First-principles data

Calculations on Ca2RhCuGa (Imm2) (at 1.5 GPa) with DFT (r2SCAN) (remark: without LO-TO splitting) yield a top zone-centre optical mode of 237 1/cm.
With PET-OMAD-S (machine-learned potential), we obtain for ZrTi2SSe5 (Cm) (remark: doubtful: it includes the strain energy of another functional's geometry) an E_f of -1.23 eV atom⁻¹.
Calculations on K2LiInBr2Cl4 (P1) with MACE-MPA-0 (machine-learned potential) (remark: without LO-TO splitting) yield a top zone-centre optical mode of 268 1/cm.
Calculations on SrCaAl (P4/nmm) with HSEsol yield a wavenumber of the lowest-lying optical phonon at the Brillouin zone centre (negative if imaginary) of 75.49 1/cm.
Calculations on Ga3BN3As (P3m1) with MACE-MPA-0 (machine-learned potential) yield a wavenumber of the lowest-lying optical phonon at the Brillouin zone centre (negative if imaginary) of 80.35 1/cm.
With DFT (PBEsol), we obtain for Ta4GaSiN2 (P-6m2) a mean atomic volume of 13.3 Å^3/atom.
With vdW-DF3-opt2, we obtain for Sr3SSe2 (P-3m1) a CBM effective mass of 0.39 mₑ.
With rVV10, we obtain for ZrTiSnS6 (P3m1) (remark: without LO-TO splitting) a top zone-centre optical mode of 349 1/cm.
As measured, unstrained PdTe (P63/mmc) has a volume of 21.17 Å³/atom (diffraction). With hybrid DFT (HSE06), we obtain for NiAs-type PdTe (-0.75% uniaxial strain along [0001]) a mean atomic volume of 21.3 Å^3/atom.
Calculations on RbZnP (P4/nmm) with TASK (remark: doubtful) yield a directionally averaged hole effective mass (harmonic mean) of 0.552 mₑ.
With PET-OMAD-S (machine-learned potential), we obtain for CdRh2Al (Fm-3m) a Voigt–Reuss–Hill shear modulus of 67.88 GPa, an E_VRH of 181.1 GPa, an elastic stiffness c11 of 249.8 GPa, an elastic stiffness c12 of 147.4 GPa, an elastic stiffness c44 of 81.99 GPa and a Poisson's ratio (Voigt–Reuss–Hill average) of 0.334.
Calculations on Na2Bi2O2SSe (P4mm) with DFT (r2SCAN) yield a wavenumber of the lowest-lying optical phonon at the Brillouin zone centre (negative if imaginary) of -40.80 1/cm, an average ε∞ of 7.222 and a mean long-wavelength refractive index of 2.687.